Calculated properties

tetragonal Ti-Ag-Hg compound Ti4Ag3Hg (I4/mmm) | GGA-PBEsol | C33: 187.9 GPa | C44: 81.32 GPa | Poisson's ratio (Hill): 0.349 | polycrystalline longitudinal sound velocity: 4.559 km/s | isotropic aggregate VS: 2.196 km/s | θD^el: 287.7 K
orthorhombic LiSi2P3 (Imm2) | PBEsol+D3(BJ) | bulk elastic modulus: 72 GPa
cubic Ba2ZrNbO6 (barium zirconium niobium oxide) (Fm-3m), at 6 GPa | r²SCAN | room-temperature resistivity: 14.3 μΩ·cm
CsCd2BO3BrCl (R3) | r²SCAN | lowest ω_opt(Γ) (< 0 if imaginary): 21.97 1/cm
In2Al2PAs3 (P3m1) | r²SCAN | cell volume per atom: 24.9 Å³ per atom
orthorhombic Ni4PtPdFe2B4 (Amm2) | optB88-vdW | density of electronic states g(E) within roughly 0.4 eV on either side of the Fermi level: 0.779 states/eV per atom | degree of spin polarisation around EF: -27.78 % | highest spin moment of any atom: 2.014 Bohr magnetons
NaMgP (P4/nmm) | PET-OMat-S (machine-learned potential) | enthalpy of formation: -0.63 eV/atom
PtF3 (R-3c) | MACE-MPA-0 (machine-learned potential) (remark: doubtful: it relaxed to a cell whose proportions differ from the given one's by over 8%; without LO-TO splitting) | highest phonon wavenumber at q = 0 (without LO–TO splitting): 477 1/cm
cubic Hf-Ru-Co-Al compound HfRuCoAl (F-43m) | mBEEF | cell volume per atom: 14.0 Å³ per atom
tetragonal CaMgTe2 (calcium magnesium telluride) (P4/mmm) | optB88-vdW | calculated band gap: 0.15 eV
Ti2Ge (P4/nmm) | rev-vdW-DF2 | cell volume per atom: 16.1 Å³ per atom
cubic InN (indium(III) nitride) (F-43m), +2.4% biaxial strain in the (001) plane | PET-OMAD-S+D3(BJ) (machine-learned potential) | cell volume per atom: 15.4 Å³ per atom [lab value: unstrained InN (P63mc): volume = 15.39 Å³/atom (diffraction)]
orthorhombic SrAl2O4 (strontium aluminate) (Pnma) | GGA-PBEsol (remark: without LO-TO splitting) | highest phonon wavenumber at q = 0 (without LO–TO splitting): 749 1/cm
ScNbCo4 (F-43m) | r²SCAN | enthalpy of formation: -0.06 eV/atom
trigonal LiSrCuF6 (lithium strontium copper fluoride) (P312) | r²SCAN+D4 | net magnetic moment μ: 0.22 μ_B/atom
FeAl (Imma) | HSE06 (remark: doubtful: it relaxed to a cell whose proportions differ from the given one's by over 8%) | net magnetic moment μ: 1.26 μ_B/atom
BaCaPt2N2 (P-4m2) | PET-MAD-S 1.6 (machine-learned potential) | bulk elastic modulus: 107 GPa
rhombohedral V-Mo compound V6Mo (R-3), +3% biaxial strain in the (0001) plane, other dimensions held | HSE06 | calculated band gap: 0.00 eV
monoclinic Sn4Sr2SbAs3 (Cm) | PET-OMAD-S (machine-learned potential) | cell volume per atom: 28.2 Å³ per atom
rhombohedral La4Ti3O12 (lanthanum titanium oxide) (R-3), +1.2% biaxial strain in the (11-20) plane | r²SCAN | strain energy Es: 3.175 meV atom⁻¹ | ⟨σ∥⟩ (tension positive): 3.361 GPa
tetragonal Rh (metallic rhodium) (I4/mmm) | PET-OMat-S (machine-learned potential) | cell volume per atom: 14.4 Å³ per atom [lab value: Rh (Fm-3m): volume = 13.75 Å³/atom (diffraction)]
tetragonal Zr-Pd-Zn-In compound Zr2PdZn3In2 (P-4m2), on the lattice of Zr2PdCu3In2 | LAK | calculated band gap: 0.00 eV
AlN (P42/mnm) | PBEsol+D3 | calculated Eg (direct): 3.811 eV [lab value: AlN (F-43m): smallest direct gap = 5.93 eV (film, spectroscopic ellipsometry)]
HfTiSi2C4 (P3m1) | AM05 | cell volume per atom: 12.2 Å³ per atom
tetragonal V-Ag-Ga compound VAgGa (P4/nmm) | r²SCAN | out-of-plane (c-axis) ρλ product: 87.54 10⁻¹⁶ Ω m²
Zn2SSe (P-4m2), at 1.5 GPa | HSE06 | dilatation ΔV/V: -2.079 %
rhombohedral Al2Ga3N4P (R3m) | HSE06 | cell volume per atom: 12.5 Å³ per atom
monoclinic SnAg2BaS2Se2 (C2), +1% biaxial strain in the (001) plane | PET-OMat-S+D3(BJ) (machine-learned potential) (remark: without LO-TO splitting) | highest phonon wavenumber at q = 0 (without LO–TO splitting): 328 1/cm
tetragonal TiZn2Si (titanium zinc silicide) (P4/mmm) | LDA | C13: 85.76 GPa | C33: 233.0 GPa | C44: 92.35 GPa | Poisson's ratio (Hill): 0.246 | polycrystalline longitudinal sound velocity: 6.310 km/s | isotropic aggregate VS: 3.664 km/s
monoclinic HgZnCd3Se3Te2 (Cm) | r²SCAN | CBM effective mass: 0.07 m_e
trigonal VHfSe3Te (P3m1) | PBEsol+DMFT | maximum long-time d-shell magnetic moment in the paramagnetic phase: 1.326 Bohr magnetons | largest instantaneous d-shell magnetic moment: 2.125 Bohr magnetons | QP mass enhancement: 2.179
orthorhombic CaGe2Te3 (Immm) | PET-OMat-S (machine-learned potential) | lowest ω_opt(Γ) (< 0 if imaginary): -93.25 1/cm